First-principles data

YUO4 (space group P4/mmm) (+2.4% biaxial strain in the (001) plane) was studied in DFT-r2SCAN (remark: doubtful), where its density of states N(E) averaged over approximately E$_F$ ± 0.2 eV equals 0.198 states/eV per atom and its spin polarisation of the electronic states near the Fermi level equals 100 %.
ScGeIO6 (space group P312) was studied in M05 (remark: doubtful: the cell's symmetry or starting geometry may have kept it from a lower structure), where its onset energy of strong light absorption (abs. coeff. 10/μm) equals 4.274 eV, its optical reflectivity at a wavelength of 589 nm equals 11.94 %, its refractive index n (λ = 589 nm) equals 2.056, its imaginary part of the refractive index at 589 nm equals 0.000, its refractive index n (λ = 193 nm) equals 2.671 and its imaginary part of the refractive index at 193 nm equals 0.263.
Within MACE-MPA-0 (machine-learned potential), CsLaTa$_2$O$_6$ (space group #225) is found to have a cell volume per atom of 13.8 Å³ per atom.
Within MACE-MPA-0 (machine-learned potential), La$_4$InGaN$_2$ (space group #187) is found to have a B$_0$ of 51 GPa.
Within PBEsol+SOC, NaSnBi (space group P63mc) is found to have a density of states N(E) averaged over approximately E$_F$ ± 0.2 eV of 0.193 states/eV per atom.
Mo$_2$Ga$_2$C (space group #194) (uniaxially strained by -1.6% along [0001]) was studied in optPBE-vdW, where its density of states N(E) averaged over approximately E$_F$ ± 0.2 eV equals 0.451 states/eV per atom, its strain-induced change in total energy equals 3.202 meV atom⁻¹ and its uniaxial stress (tension positive) equals -4.487 GPa.
ScTaP$_2$ (space group #123) was studied in DFT-PBEsol, where its cell volume per atom equals 16.5 Å³ per atom.
Within PBEsol+DMFT, MnFe$_5$Ga$_4$ (space group #123) (sheared by +2.25% between the [100] and [001] axes) is found to have a largest lasting magnetic moment of any d shell in the paramagnetic regime of 2.224 μB and a largest instantaneous d-shell moment m$_{inst}$ of 2.769 μB.
C$_8$H$_{12}$S$_4$ (space group #2) was studied in HSE06+D3 (remark: doubtful), where its electron effective mass equals 2.44 m_e.
MgCo$_2$Pd$_9$ (space group #139) was studied in EAM (force field), where its lowest optical phonon frequency at Γ (imaginary shown as negative) equals 69.04 cm⁻¹.
MgZr$_2$Pt$_4$Zn (space group #160) (R3m ordered phase, 25% dissimilar pairs) was studied in HSEsol, where its density of states N(E) averaged over approximately E$_F$ ± 0.4 eV equals 0.392 states/eV per atom.
Au4Cu3 (space group I4/mmm) was studied in DFT-HSE06 (remark: doubtful: it relaxed to a cell whose proportions differ from the given one's by over 8%), where its calculated bandgap equals 0.00 eV.
Within rVV10, C7H13ClN2O5 (space group P21/c) is found to have a lattice constant a of 6.463 Å, a lattice constant b of 19.45 Å, a lattice constant c of 9.871 Å, a ρ of 1.587 g/cm^3, an average nearest-neighbor distance of 1.196 Å and a conventional unit-cell parameter β of 125.7 °. Measurements on it find a = 6.673 Å (single crystal, 293 K, single-crystal X-ray diffraction, on the paper's own axes).
KBaP (space group F-43m) was studied in SOGGA (remark: doubtful), where its mean high-frequency relative permittivity equals 6.264 and its directionally averaged long-wavelength refractive index equals 2.503.
Mg$_2$GeTe$_4$ (space group #121) was studied in DFT-HSE06, where its B$_0$ equals 23 GPa.
Within PET-OMat-S (machine-learned potential), CdTiCl$_6$ (space group #148) is found to have a B$_0$ of 19 GPa.
Within N12, La$_2$Ir$_4$GeSi$_3$ (space group #115) (-3.6% biaxial strain in (001), no Poisson relaxation) (remark: doubtful) is found to have a density of states N(E) averaged over approximately E$_F$ ± 0.2 eV of 0.587 states/eV per atom.
Within QSGW, Al2SeSCl2 (space group Pm) is found to have a calculated smallest valence-to-conduction band gap at the same k-point of 6.255 eV and a median optical transition energy E$_{med}$ of 10.35 eV.
Ba2BiBr (space group R-3m) (-1% biaxial strain in the (0001) plane) was studied in DFT-PBEsol, where its cell volume per atom equals 41.3 Å³ per atom.
NaPuCO5 (space group P63/mmc) (+2.4% biaxial strain in the (11-20) plane) was studied in DFT-PBEsol, where its cell volume per atom equals 13.1 Å³ per atom.
Zr4AuCu (space group I422) was studied in DFT-HSE06, where its density of states N(E) averaged over approximately E$_F$ ± 0.2 eV equals 0.924 states/eV per atom.
PuFe$_2$Si$_2$ (space group #139) was studied in DFT (LDA) (remark: not the ground state), where its cell volume per atom equals 14.0 Å³ per atom.
Within SCAN+rVV10, MgCdHg$_2$Te$_4$ (space group #25) is found to have a cell volume per atom of 33.8 Å³ per atom.
CaNiO$_2$ (space group #59) (under 2 GPa pressure) was studied in DFT-HSE06, where its maximum atom-resolved spin moment equals 1.728 μB.
Within DFT (LDA), InTa$_3$Bi$_5$ (space group #191) (ε$_{biax}$ = -3% in the (10$\bar{1}$0) plane) is found to have a density of states N(E) averaged over approximately E$_F$ ± 0.2 eV of 0.525 states/eV per atom.
Within rev-vdW-DF2, orthorhombic chromium monoboride (sheared by +4.5% between the [001] and [100] axes) is found to have a calculated bandgap of 0.00 eV. Experiment gives unstrained CrB (orthorhombic, Bf type, Cmcm) a band gap of 0 eV (metallic, no gap).
Hf$_{10}$Ga$_6$N (space group #162) (sheared by +1.5% between the [11$\bar{2}$0] and [1$\bar{1}$00] axes) was studied in DFT-r2SCAN, where its average nearest-neighbor distance equals 2.568 Å, its distance from gallium to the closest atom in its first coordination shell equals 2.726 Å and its longest Ga bond length in the first coordination shell equals 3.477 Å.
CrMn$_3$Ni$_2$ (space group #38) (under 12 GPa pressure) was studied in DFT-r2SCAN, where its cell volume per atom equals 10.1 Å³ per atom.
Within rev-vdW-DF2, HfZr3STe7 (space group P3m1) (+0.8% biaxial strain in the (0001) plane) is found to have a density of states N(E) averaged over approximately E$_F$ ± 0.4 eV of 0.341 states/eV per atom, a strain-induced change in total energy of 0.806 meV atom⁻¹ and a half-trace of the in-plane stress tensor (compression negative) of 0.629 GPa.
Within DFT-r2SCAN, GaSnBi (space group #107) (ε$_{biax}$ = +1% in the (100) plane) is found to have a lattice constant c of 12.31 Å, a ρ of 8.449 g/cm^3, an average nearest-neighbor distance of 3.064 Å, a distance from bismuth to the closest atom in its first coordination shell of 3.152 Å, a longest Bi bond length in the first coordination shell of 3.616 Å and a relative change in the (100) interplanar spacing of -1.004 %.
KZn4As3 (space group P4/mmm) was studied in GW (G₀W₀@HSE06), where its calculated smallest valence-to-conduction band gap at the same k-point equals 1.025 eV.
Within DFT-PBEsol, BaAl$_2$Fe$_2$O$_7$ (space group #176) (under 4.5 GPa pressure) (remark: doubtful: the gap is so narrow that the bands may be inverted) is found to have an electron effective mass of 3.38 m_e.